Simulation summary

As measured, Sn3N4 (γ, spinel, Fd-3m) has a band gap of 1.6 eV (direct, approximate). At the HSEsol level, β-Sn3N4 (P63/m) shows a calculated band gap of 1.31 eV. Measurements on bulk LaSi (Pnma) find a band gap of 0 eV (a metal, no gap). According to r²SCAN, FeB-type LaSi(010) surface (8.0 Å film) has a calculated band gap of 0.00 eV. At the DFT-LDA level, a sheet of SnGeSe$_{2}$ (Pmc2$_{1}$) (4 layers) shows a calculated band gap of 0.15 eV. According to GGA-PBEsol, a sheet of Fe$_{2}$AsCl (P4mm) (1 layer) has a calculated band gap of 0.00 eV. When bulk CuAl2 (CuAl2 type, I4/mcm) is measured, the band gap is 0 eV (a metal, no gap). According to GGA-PBE, CuAl$_{2}$(001) surface (C2/m) (13.5 Å film) has a calculated band gap of 0.00 eV. At the HSE06+D3(BJ) level, GaInPSb(11$\bar{2}$0) surface (P3m1) (8.4 Å film) shows a calculated band gap of 1.73 eV. According to PBE+D3, Zn2SnGeN4 (Pc) has a calculated band gap of 1.08 eV. As measured, bulk HfO2 (monoclinic, P21/c) has a band gap of 5.7 eV. According to GGA-PBEsol, the (100) surface of HfO2 (Pca21) (5.2 Å film) (remark: doubtful: the cells may differ in a second way, such as a distortion that only some of them made, so their differences needn't come from the stated change) has a calculated band gap of 4.14 eV. As measured, bulk NiF2 (P42/mnm) has a band gap of 9.0 eV. According to WC, the (001) surface of rutile NiF2 (P42/mnm) (4.6 Å film) (remark: doubtful) has a calculated band gap of 0.00 eV. Experiment gives bulk CsCl (Pm-3m) a band gap of 8.2 eV. According to WC, rock-salt CsCl(110) surface (Fm$\bar{3}$m) (7.5 Å film) has a calculated band gap of 4.42 eV. At the PBE+D3 level, a sheet of Sn$_{2}$MgO$_{3}$ (C2/m) (2 layers) shows a calculated band gap of 1.46 eV. At the r²SCAN level, Mg$_{3}$SiO$_{5}$ (P4/nmm) shows a calculated band gap of 4.49 eV. In the lab, Mg0.5Zn0.5O (alloy) shows a band gap of 4.5 eV (film). According to HSE06@PBE, ZnMgO$_{2}$(10$\bar{1}$0) surface (R$\bar{3}$m) (4.4 Å film) has a calculated band gap of 2.53 eV. According to GGA-PBEsol, GaAl$_{5}$N$_{6}$(10$\bar{1}$0) surface (P31m) (4.7 Å film) has a calculated band gap of 1.95 eV. Measurements on bulk Si (phase not stated) find a band gap of 1.12 eV (298 K, indirect, bulk). At the GGA-PBE level, the (001) surface of Si (C2/m) (11.1 Å film, hydrogen-capped) shows a calculated band gap of 1.08 eV. At the PBE+D3(BJ) level, a (110) film of ZnCdTe$_{2}$ (about 9 Å thick) shows a calculated band gap of 1.64 eV. According to r²SCAN, LiNH$_{2}$O$_{3}$ (P2$_{1}$/c) has a calculated band gap of 3.15 eV. According to PW91, a (11-20) film of Ge$_{3}$C (about 7 Å thick, with Sn for the outermost Ge) has a calculated band gap of 0.00 eV. At the RPBE level, GeSi$_{5}$P$_{4}$N$_{4}$ (Pm) shows a calculated band gap of 0.00 eV. According to rev-vdW-DF2, CaSrBr$_{3}$Cl (R3m) has a calculated band gap of 4.07 eV. At the PBE0@PBE level, CdMgSe$_{2}$(110) surface (I$\bar{4}$2d) (4.2 Å film) shows a calculated band gap of 4.03 eV. Experiment gives bulk RuSi (P213) a band gap of 0.26 eV (electrical transport). According to HSE, FeSi-type RuSi(001) surface (P2$_{1}$3) (7.1 Å film) has a calculated band gap of 0.00 eV. At the HSE level, W2MoSi6 (C222) shows a calculated band gap of 0.36 eV. According to TPSS, a (001) film of ScN (about 9 Å thick) (remark: doubtful: the gap is so narrow that the bands may be crossed or inverted) has a calculated band gap of 0.11 eV. At the RPBE level, the (010) surface of TiMo (Cmmm) (21.0 Å film) shows a calculated band gap of 0.00 eV. According to vdW-DF-C09, GeSiO$_{4}$(100) surface (P$\bar{4}$2$_{1}$m) (8.6 Å film) has a calculated band gap of 2.79 eV. At the GGA-PBEsol level, the (110) surface of RuCuAl2 (P4/mmm) (10.7 Å film) shows a calculated band gap of 0.00 eV. When bulk HfSrO3 (cubic perovskite, Pm-3m) is measured, the band gap is 6.1 eV. At the vdW-DF-C09 level, tetragonal perovskite HfSrO$_{3}$(100) surface (5.7 Å film) shows a calculated band gap of 3.87 eV. At the PBEsol0 level, thortveitite-type Sc$_{2}$Si$_{2}$O$_{7}$(110) surface (15.2 Å film) shows a calculated band gap of 6.87 eV. In experiments on GeO2 (rutile, P42/mnm), the band gap is 4.68 eV (10 K, optical absorption). According to HSE, GeO$_{2}$ (P6$_{3}$/mmc) has a calculated band gap of 4.54 eV. At the HSE06@PBE level, NaCl-type NaH(001) surface (16.8 Å film) shows a calculated band gap of 4.10 eV. According to HSE06@PBE, AlGaN$_{2}$(11$\bar{2}$0) surface (P3m1) (4.7 Å film) has a calculated band gap of 2.82 eV.